First-principles data

Crystal  Space group  System  Functional  Remark  Theoretical bandgap energy [eV]  observed
ZrSiC₂  P6₃mc, No. 186  -1.5% biaxial strain parallel to (0001)  M11  -  5.80  -
Mg3CuNi2In3  P-62m  -  r2SCAN+rVV10  -  0.00  -
Ta₂V₃C₂N₃  P3m1, No. 156  -  PBEsol  -  0.00  -
SrCd₂PbTeSe₃  Pm, No. 6  -  evGW0@r2SCAN  -  2.18  -
Al₅P₃BiSb  R3m, No. 160  -  TASK  -  0.36  -
γ-gallium(II) selenide  R3m, No. 160  -  LDA  -  0.74  band gap = 2.0 eV
LaBrClI  Pm, No. 6  -  DSH  -  4.77  -
NbIO₄F₂  P1, No. 1  -  HSE06+D3(BJ)  -  4.72  -
ordered MgSe₀.₅S₀.₅  P4/mmm, No. 123  m/n superlattice, m = 3, n = 3  HSE06  -  3.06  -
ordered LaSe₁.₅S₀.₅  Imm2, No. 44  -  HSE06  -  2.01  -
Sr₂ZnO₃  Pnma, No. 62  -  evGW0@r2SCAN  -  4.66  -
ordered Mg₀.₅Zn₀.₅O  R3̄m, No. 166  -  LDA+U  -  3.54  Mg0.5Zn0.5O (alloy): band gap = 4.5 eV (film)
TaGeSi  F222, No. 22  -  HISS  -  0.00  TaGeSi (phase not stated): band gap = 0 eV (metallic, no gap)
Ba₃Fe₂PbO₉  P3̄m1, No. 164  -  r2SCAN-L  not the ground state  0.00  -
PbCd₃Se₂S₂  C2, No. 5  -  HSE06  -  2.21  -
ordered Cd₀.₅Hg₀.₅BeTe₂  P3m1, No. 156  -  evGW0@r2SCAN  -  1.53  -
LiMgBO₃ (lithium magnesium borate)  P1̄, No. 2  -  HSE06  -  6.66  -
Cs₂Sr₂PBi  P4mm, No. 99  -  RS-DDH  -  1.80  -
Al4AsSb3  P-4m2  +1% uniaxial strain along [100]  PBEsol  -  0.78  -
BiSbTe₂Br₂  Pm, No. 6  -  HSE06+D3(BJ)  -  1.34  -
In3AlP4  I-42m  -2.4% biaxial strain in the (100) plane, other dimensions held  vdW-DF3-opt2  -  1.27  In3AlP4 (alloy, P63mc): band gap = 2.05 eV (nanostructure, 300 K, cathodoluminescence)
CaSc₂O₄ (calcium scandate)  Fd3̄m, No. 227  -  LDA  -  3.65  -
ZrSn2S3Se3  P3m1  +0.75% uniaxial strain along [11-20]  r2SCAN+D3(BJ)-ATM  -  0.84  -
CaBi₂O₆  P3̄1m, No. 162  -1% biaxial strain parallel to (0001)  DSH  -  4.17  -